VPt2Ga (#225) by DFT (LDA) -> net spin moment 0.39 μ_B/atom
Bi2O2Se (I4/mmm), +2.4% shear strain between [100] and [001] by DD-PBE0 -> computed minimum direct band gap 1.785 eV
EuCa2Zn2 (Cmmm) by DFT-r2SCAN -> bulk elastic modulus 26 GPa
AuAg4In (#6) by DFT-PBEsol -> density of states within about 0.4 eV of the Fermi energy 0.277 states/eV per atom, maximum phonon frequency at Γ (simulation cell) 185.5 cm⁻¹
Sr4AsP (#63) by OFR2 -> E_form -0.91 eV per atom
Si2CGe (#42) by DFT-r2SCAN -> cell parameter a 3.493 Å, b-axis lattice constant 8.848 Å, c-axis lattice parameter 8.467 Å, D_calc 3.574 g/cm³, average distance from each atom to its closest neighbor 1.958 Å, average nearest-neighbor distance around C (CN = 4) 1.991 Å
BaSr3Zn4In4 (Pm) by DFT-PBEsol -> polycrystalline P-wave velocity 3.460 km/s, speed of sound (shear waves, polycrystal) 1.974 km/s, Debye temperature from elastic wave velocities 219.7 K
RbRhS2 (#166) by DFT-HSE06 -> computed minimum direct band gap 2.397 eV
LiTlI2 (#63) by DFT-r2SCAN -> E_form -1.17 eV per atom
Ga2Se2Te (#109) by DFT-r2SCAN -> cell volume per atom 29.2 Å³ per atom [experiment: volume = 28.26 Å³/atom (diffraction)]
GeBi2Se4 (#166) by LDA (VWN) -> orientationally averaged effective hole mass (harmonic average) 0.260 m_0
ZrAuGa (#186) by PET-OMat-S (machine-learned potential) -> cell volume per atom 18.9 Å³ per atom
Pb3CdSSe3 (Imm2), +1% biaxial strain in the (001) plane by r2SCAN+rVV10 -> cell volume per atom 27.3 Å³ per atom
Ni4ZnAl3 (#123) by DFT-r2SCAN -> phonon-limited basal-plane resistivity at 300 K 6.575 micro-ohm cm, phonon-limited resistivity along the c axis at 300 K 7.394 micro-ohm cm, EPC constant λ 0.261, electronic mean free path at T = 300 K 15.56 nm
alpha2-Ti3Al by PET-OMAD-S (machine-learned potential) -> cell volume per atom 16.1 Å³ per atom [experiment: volume = 16.72 Å³/atom (300 K, diffraction)]
V2In (I4/mmm) by HSEsol (remark: without LO-TO splitting) -> highest optical phonon frequency at Γ 330 cm⁻¹
Nb4Ni (Fmmm), at 12 GPa by vdW-DF2 -> density of states within about 0.2 eV of the Fermi energy 1.036 states/eV per atom
CaLi2As2 (#164), constrained to the CaCu2As2 lattice by DFT-r2SCAN -> computed bandgap energy 0.00 eV
PbPtS2Se2 (#44) by rev-vdW-DF2 -> density of states within about 0.4 eV of the Fermi energy 0.221 states/eV per atom
TiWCoCu (Pmmm), +2% uniaxial strain along [001] by DFT-HSE06 -> lowest optical phonon frequency at Γ (imaginary shown as negative) 122.6 cm⁻¹
V2AlZn5 (#21) by DFT-r2SCAN -> density of states within about 0.2 eV of the Fermi energy 0.352 states/eV per atom, spin polarization near the Fermi level -94.51 %, largest on-site spin moment 2.195 μB
CaCu2Se2 (#164) by SevenNet-0 (machine-learned potential) -> cell volume per atom 19.9 Å³ per atom
RbNa2CuO2 (#58) by DFT-HSE06 -> lowest optical phonon frequency at Γ (imaginary shown as negative) 44.89 cm⁻¹
rock-salt PbSe (#225), +1% (110) biaxial strain, out-of-plane dimension fixed by DFT-HSE06 -> computed minimum direct band gap 0.784 eV [experiment: unstrained PbSe (rocksalt, Fm-3m): smallest direct gap = 0.29 eV (300 K, direct)]